DFT results

| compound | space group | system | method | remark | result | experimental value |
|---|---|---|---|---|---|---|
| LaCoSn5 | P4/mmm | - | HSE06 hybrid DFT | - | softest optical mode frequency at q = 0 (negative if unstable) -37.82 cm^-1 | - |
| LaLuCu2O2Se2 | P4mm | - | DFT (PBEsol) | - | computed direct gap E_g,dir 1.060 eV | - |
| Mg2Al2S2Se3 | P-3m1 | - | rVV10 | - | effective mass of electrons 0.18 mₑ | - |
| SnSiGe5C | Cm | - | r2SCAN meta-GGA | - | ρ_calc 5.271 g/cm^3; mean NN distance 2.249 angstrom; a-axis length 12.71 angstrom; b lattice parameter 3.858 angstrom; unit cell dimension c 6.804 angstrom; lattice parameter β (conventional cell) 99.74 degrees | - |
| ordered Mg0.75Zn0.25O | Cmmm | +2% (001) biaxial strain | HSE06 hybrid DFT | - | computed direct gap E_g,dir 5.087 eV | - |
| VPd | Pmma | +1.5% uniaxial strain along [100], other dimensions held | MACE-MPA-0 (machine-learned potential) | - | E_strained − E_unstrained 2.558 meV/atom; uniaxial stress (tension positive) 3.736 GPa | - |
| CsRbSe | F-43m | - | DFT (PBEsol) | - | low-frequency dielectric constant 6.6 | - |
| Mg3BiI3 | Pm | - | DFT (PBEsol) | - | ρ_calc 3.946 g/cm^3; mean NN distance 2.790 angstrom; a-axis length 7.515 angstrom; b lattice parameter 4.705 angstrom; unit cell dimension c 7.886 angstrom; lattice parameter β (conventional cell) 90.64 degrees | - |
| BaPdGe3 | I4mm | -3% strain along the [110] axis, no transverse cell relaxation | DFT (PBEsol) | - | electronic density of states near the Fermi level (within about 0.2 eV) 0.360 states/eV per atom; E_strained − E_unstrained 8.082 meV/atom; uniaxial stress (tension positive) -4.240 GPa | - |
| ReIn | P6/mmm | keeping the MnIn lattice | HSE06 hybrid DFT | - | softest optical mode frequency at q = 0 (negative if unstable) -63.29 cm^-1 | - |
| chalcopyrite CuGaSe2 | I-42d | -0.5% biaxial strain in the (100) plane | HSE06 hybrid DFT | - | softest optical mode frequency at q = 0 (negative if unstable) 63.30 cm^-1 | - |
| Zr2Zn2GaGe | P-6m2 | - | HSE06 hybrid DFT | - | K_0 120 GPa | - |
| ordered Cd0.6Zn0.4S | I-4m2 | - | mBEEF | doubtful: it includes the strain energy of another functional's geometry | formation energy from the elements -0.79 eV/atom | - |
| K3Ag3Sb2 | R-3m | - | DFT-LDA | - | atomic volume 28.2 Å³ per atom | - |
| BeO | Pm-3n | at a pressure of 15 GPa | M11-L | - | computed direct gap E_g,dir 5.415 eV | BeO (wurtzite, P63mc) at ambient pressure: band gap 10.6 eV |
| Sn2SiSe6 | R-3 | - | r²SCAN+D3(BJ) | without LO-TO splitting | maximum zone-center phonon frequency (no LO-TO splitting) 352 cm^-1 | - |